Simulation summary

[PBEsol] GeSi5C5Sn [Pm], -1% biaxial strain in the (001) plane: a = 5.690 angstrom, b-axis lattice constant = 3.110 angstrom, c lattice constant = 8.302 angstrom, D_calc = 4.431 g cm⁻³, mean distance to the closest neighbouring atom = 1.950 angstrom, shortest Ge–neighbor distance in the first coordination shell = 2.212 angstrom
[rev-vdW-DF2] PbS [P6_3mc]: a = 4.103 angstrom, c lattice constant = 7.417 angstrom, D_calc = 7.348 g cm⁻³, mean distance to the closest neighbouring atom = 2.899 angstrom [measured: PbS (galena, Fm-3m): density 7.6 g/cm³]
[PBEsol] VTi6C2N5 [R3m]: a = 2.982 angstrom, c lattice constant = 50.97 angstrom, D_calc = 5.484 g cm⁻³, mean distance to the closest neighbouring atom = 2.093 angstrom, shortest V–neighbor distance in the first coordination shell = 2.052 angstrom, longest V–X distance (X = first-shell neighbor) = 2.091 angstrom
[PBE] BiSbSe3, sheet: a = 4.119 angstrom, b-axis lattice constant = 7.145 angstrom, mean distance to the closest neighbouring atom = 2.861 angstrom, thickness between the outermost atoms = 6.999 angstrom, shortest Se–neighbor distance in the first coordination shell = 2.778 angstrom, longest Se–X distance (X = first-shell neighbor) = 3.070 angstrom
[PBEsol] Cr2MnS4 [C2/m], uniaxial strain ∥ [010]: +1.2%: a = 12.39 angstrom, b-axis lattice constant = 3.452 angstrom, c lattice constant = 5.916 angstrom, D_calc = 4.284 g cm⁻³, mean distance to the closest neighbouring atom = 2.350 angstrom, shortest Mn–neighbor distance in the first coordination shell = 2.415 angstrom
[PBE] ordered Hg0.5Zn0.5SnO3 [R3], +1.2% isotropic strain within the (0001) plane: a = 5.589 angstrom, c lattice constant = 14.55 angstrom, D_calc = 7.586 g cm⁻³, mean distance to the closest neighbouring atom = 2.109 angstrom, shortest O–neighbor distance in the first coordination shell = 2.084 angstrom, longest O–X distance (X = first-shell neighbor) = 2.381 angstrom
[PBEsol] wurtzite SiC, uniaxial strain ∥ [1-100]: -1.2%: a = 3.052 angstrom, c lattice constant = 5.055 angstrom, D_calc = 3.242 g cm⁻³, mean distance to the closest neighbouring atom = 1.873 angstrom, shortest C–neighbor distance in the first coordination shell = 1.873 angstrom, longest C–X distance (X = first-shell neighbor) = 1.897 angstrom [measured: unstrained SiC (2H, P63mc): a = 3.08 Å (approximate value); unstrained SiC (α (2H), P63mc): density 3.18 g/cm³ (single crystal, whiskers)]
[PBE] Al2GaLuO6 [R3]: a = 5.065 angstrom, c lattice constant = 13.78 angstrom, D_calc = 6.421 g cm⁻³, mean distance to the closest neighbouring atom = 1.933 angstrom, shortest Al–neighbor distance in the first coordination shell = 1.866 angstrom, longest Al–X distance (X = first-shell neighbor) = 2.022 angstrom
[PBE] RuCo4Si10 [C2/m], at 8 GPa: a = 11.98 angstrom, b-axis lattice constant = 3.768 angstrom, c lattice constant = 9.052 angstrom, D_calc = 5.410 g cm⁻³, mean distance to the closest neighbouring atom = 2.271 angstrom, shortest Si–neighbor distance in the first coordination shell = 2.236 angstrom
[PBEsol] Co2RuSi6 [P-3m1]: a = 3.775 angstrom, c lattice constant = 9.647 angstrom, D_calc = 5.405 g cm⁻³, mean distance to the closest neighbouring atom = 2.288 angstrom, shortest Ru–neighbor distance in the first coordination shell = 2.424 angstrom, longest Ru–X distance (X = first-shell neighbor) = 2.517 angstrom
[PBE] Cd3Mn [P4/mmm]: a = 4.440 angstrom, c lattice constant = 4.030 angstrom, D_calc = 8.197 g cm⁻³, mean distance to the closest neighbouring atom = 2.998 angstrom, shortest Mn–neighbor distance in the first coordination shell = 2.998 angstrom, longest Mn–X distance (X = first-shell neighbor) = 3.139 angstrom
[PBE] ordered CoNiGe0.5Si1.5 [Pm], +1.6% isotropic strain within the (001) plane: a = 5.355 angstrom, b-axis lattice constant = 3.268 angstrom, c lattice constant = 5.764 angstrom, D_calc = 6.455 g cm⁻³, mean distance to the closest neighbouring atom = 2.307 angstrom, shortest Si–neighbor distance in the first coordination shell = 2.280 angstrom
[PBE+D3(BJ)] ordered GaSe0.5S0.5 [P-6m2], at a pressure of 1 GPa: a = 3.658 angstrom, c lattice constant = 15.40 angstrom, D_calc = 4.659 g cm⁻³, mean distance to the closest neighbouring atom = 2.397 angstrom, shortest Se–neighbor distance in the first coordination shell = 2.441 angstrom, longest Se–X distance (X = first-shell neighbor) = 2.441 angstrom
[rVV10] SnReTe4 [P-6m2], at 3 GPa: a = 3.673 angstrom, c lattice constant = 14.20 angstrom, D_calc = 8.159 g cm⁻³, mean distance to the closest neighbouring atom = 2.926 angstrom, mean distance d_avg of the 6 nearest atoms from the Sn site = 3.125 angstrom
[r2SCAN] ordered Hf1.5Zr1.5N2O3 [Cm]: a = 10.48 angstrom, b-axis lattice constant = 4.045 angstrom, c lattice constant = 10.60 angstrom, D_calc = 7.104 g cm⁻³, mean distance to the closest neighbouring atom = 2.075 angstrom, ∠(a, c) of the conventional cell = 90.14 deg
[r2SCAN+D3(BJ)] ReW3S4Se4 [P3m1], -2% isotropic strain within the (0001) plane: a = 3.170 angstrom, c lattice constant = 25.68 angstrom, D_calc = 8.784 g cm⁻³, mean distance to the closest neighbouring atom = 2.435 angstrom, shortest W–neighbor distance in the first coordination shell = 2.398 angstrom, longest W–X distance (X = first-shell neighbor) = 2.515 angstrom
[PBEsol] AlGa5N6 [P31m]: a = 5.488 angstrom, c lattice constant = 5.156 angstrom, D_calc = 5.675 g cm⁻³, mean distance to the closest neighbouring atom = 1.922 angstrom, shortest Al–neighbor distance in the first coordination shell = 1.893 angstrom, longest Al–X distance (X = first-shell neighbor) = 1.897 angstrom
[PBE+U] NiK3Rb3O4 [P6_3mc]: a = 8.902 angstrom, c lattice constant = 6.671 angstrom
[PBE] ordered CuGa0.5Al0.5O2 [P-3m1]: a = 2.951 angstrom, c lattice constant = 11.50 angstrom, D_calc = 5.510 g cm⁻³, mean distance to the closest neighbouring atom = 1.902 angstrom
[PBE+D3(BJ)] VTa3Se8 [P3m1]: a = 3.401 angstrom, c lattice constant = 24.54 angstrom, D_calc = 8.281 g cm⁻³, mean distance to the closest neighbouring atom = 2.566 angstrom
[r2SCAN] Zn5HgSe6 [Pm], +2% isotropic strain within the (001) plane: a = 7.188 angstrom, b-axis lattice constant = 4.140 angstrom, c lattice constant = 9.843 angstrom, D_calc = 5.677 g cm⁻³, mean distance to the closest neighbouring atom = 2.476 angstrom, shortest Hg–neighbor distance in the first coordination shell = 2.647 angstrom
[LDA] ordered Sc0.5In0.25Al0.25N [P2/m], -1.5% isotropic strain within the (001) plane: a = 5.228 angstrom, b-axis lattice constant = 3.087 angstrom, c lattice constant = 5.454 angstrom, D_calc = 5.749 g cm⁻³, mean distance to the closest neighbouring atom = 2.144 angstrom, shortest Al–neighbor distance in the first coordination shell = 2.095 angstrom
[PBEsol] TiEuO3 [Pm-3m], at a pressure of 9 GPa: a = 3.824 angstrom, D_calc = 7.357 g cm⁻³, mean distance to the closest neighbouring atom = 2.071 angstrom, shortest Eu–neighbor distance in the first coordination shell = 2.704 angstrom, longest Eu–X distance (X = first-shell neighbor) = 2.704 angstrom, volumetric strain = -4.145 % [measured: TiEuO3 (perovskite type, Pm-3m) at ambient pressure: a = 3.897 Å, density 6.952 g/cm³ (X-ray cell volume)]
[r2SCAN] Au6Cs4S5 [P31m], at a pressure of 1 GPa: a = 10.25 angstrom, c lattice constant = 5.179 angstrom, D_calc = 6.605 g cm⁻³, mean distance to the closest neighbouring atom = 2.627 angstrom, shortest Au–neighbor distance in the first coordination shell = 2.309 angstrom, longest Au–X distance (X = first-shell neighbor) = 2.316 angstrom [measured: Au6Cs4S5 (P31m) at ambient pressure: a = 10.243 Å (single crystal, single-crystal X-ray diffraction)]